When TaPt in No. 51 (under uniaxial strain of +1% in the [001] direction) is calculated with DFT (r2SCAN) (remark: without LO-TO splitting), the highest zone-center phonon frequency is 178 cm⁻¹.
We ran DFT (r2SCAN) on hafnium disulfide (HfS2) in No. 61 (remark: without LO-TO splitting) and found that its highest zone-center phonon frequency is 398 cm⁻¹. When HfS2 (1T, P-3m1) is measured, the highest zone-centre phonon is 337.4 cm⁻¹ (single crystal, 300 K, Raman scattering).
We ran SevenNet-l3i5+D3(BJ) (machine-learned potential) on SeICl in P1 (remark: without LO-TO splitting) and found that its highest zone-center phonon frequency is 332 cm⁻¹.
We ran DFT (PBEsol) on La2Au3Cu in No. 25 (remark: without LO-TO splitting) and found that its highest zone-center phonon frequency is 189 cm⁻¹.
When manganese gallium selenide (MnGa2Se4) in No. 82 ((001) plane strained biaxially by -3.6%, remaining dimensions unchanged) is calculated with hybrid DFT (HSE06) (remark: without LO-TO splitting), the highest zone-center phonon frequency is 270 cm⁻¹. In the lab, unstrained MnGa2Se4 (I-4) shows a highest zone-centre phonon of 255.3 cm⁻¹ (single crystal, 295 K, polarised Raman).
We ran HSE06+D3 on AuPS2 in No. 6 ((100) in-plane biaxial strain of -1%) (remark: without LO-TO splitting) and found that its highest zone-center phonon frequency is 615 cm⁻¹.
When AuBe5-type ZrNi5 is calculated with DFT (r2SCAN) (remark: without LO-TO splitting), the highest zone-center phonon frequency is 399 cm⁻¹.
When Sc6AlN7 in No. 71 ((001) in-plane biaxial strain of -1.6%) is calculated with PET-OMAD-S (machine-learned potential) (remark: without LO-TO splitting), the highest zone-center phonon frequency is 706 cm⁻¹.
We ran DFT (PBEsol) on Ni3Ge in No. 194 (+2.4% [1-100] uniaxial strain, lateral dimensions fixed) (remark: without LO-TO splitting) and found that its highest zone-center phonon frequency is 296 cm⁻¹.
When Rh3Pt3Au2Zn4 in I4/mmm (-2.4% uniaxial strain along [001], other dimensions held) is calculated with DFT (r2SCAN) (remark: without LO-TO splitting), the highest zone-center phonon frequency is 253 cm⁻¹.
We ran DFT (r2SCAN) on Nb4N5 in No. 87 (under uniaxial strain of -0.75% in the [100] direction) (remark: without LO-TO splitting) and found that its highest zone-center phonon frequency is 669 cm⁻¹.
We ran PET-OMAD-S (machine-learned potential) on AgCd2AlTe4 in No. 121 (remark: without LO-TO splitting) and found that its highest zone-center phonon frequency is 299 cm⁻¹.
When BeHgMg2S4 in No. 160 is calculated with SevenNet-l3i5 (machine-learned potential) (remark: without LO-TO splitting), the highest zone-center phonon frequency is 574 cm⁻¹.
We ran DFT (PBEsol) on ordered GaP0.4As0.6 in No. 119 (remark: without LO-TO splitting) and found that its highest zone-center phonon frequency is 355 cm⁻¹.
We ran HSE12 on TaCu3 in No. 221 (using the VCu3 cell parameters) (remark: without LO-TO splitting) and found that its highest zone-center phonon frequency is 166 cm⁻¹.
When CaRhCoP2 in No. 119 (+3% shear, axes [110] and [001]) is calculated with MACE-MPA-0 (machine-learned potential) (remark: without LO-TO splitting), the highest zone-center phonon frequency is 339 cm⁻¹.